DFT results

Zr5N4 [I4/m] was studied in DFT-r2SCAN, where its volume equals 13.5 Å3/atom.

Within DFT-r2SCAN, KAsF6 [R-3] is found to have a volume of 13.8 Å3/atom. In the lab, KAsF6 (R-3) shows a volume of 14.17 Å³/atom (291 K, diffraction).

FeCo4Al3 [P4/mmm] was studied in DFT-r2SCAN, where its volume equals 11.4 Å3/atom.

ThAu2In [Fm-3m] was studied in DFT-r2SCAN, where its volume equals 22.8 Å3/atom. Experimentally, ThAu2In (Fm-3m) has a volume of 22.09 Å³/atom (diffraction).